Computed values

compound; symmetry; case; experimental value; method; result
Pb3Ge5; No. 6; fixed Sn3Ge5 cell; -; MS2; density of states N(E) averaged over approximately E_F ± 0.2 eV 0.438 states/eV per atom
dyscrasite (Ag3Sb); No. 25; -; -; WC; "density of states N(E) averaged over approximately E_F ± 0.2 eV 0.294 states/eV per atom; avg. Fermi velocity v_F 8.840 10⁵ m/s"
bct elemental tin; No. 139; -1.2% [100] uniaxial strain; -; WC+SOC; "density of states N(E) averaged over approximately E_F ± 0.2 eV 0.558 states/eV per atom; avg. Fermi velocity v_F 14.51 10⁵ m/s"
Nb; Im-3m; -; -; PBE; "density of states N(E) averaged over approximately E_F ± 0.2 eV 1.550 states/eV per atom; avg. Fermi velocity v_F 5.550 10⁵ m/s"
δ′-dititanium nitride; -; under biaxial strain of -1.5% in the (100) plane; -; LDA; density of states N(E) averaged over approximately E_F ± 0.2 eV 0.446 states/eV per atom
CaMnBi2; No. 129; -3% biaxial strain parallel to (110), zero out-of-plane strain; unstrained CaMnBi2 (P4/nmm): ordered moment 3.68 μB (single crystal, for Mn, 50 K, single-crystal neutron diffraction); PBEsol; "density of states N(E) averaged over approximately E_F ± 0.2 eV 0.389 states/eV per atom; largest on-site spin moment 3.523 Bohr magnetons; strain energy E_s 17.93 meV/atom; avg. in-plane stress (+ = tension) -3.710 GPa"
BaTaO3; No. 221; -3% biaxial strain parallel to (001), zero out-of-plane strain; -; r2SCAN; density of states N(E) averaged over approximately E_F ± 0.2 eV 0.211 states/eV per atom
ordered W0.5Mo0.5; No. 10; +3% biaxial strain parallel to (001), zero out-of-plane strain; -; LDA; density of states N(E) averaged over approximately E_F ± 0.2 eV 0.557 states/eV per atom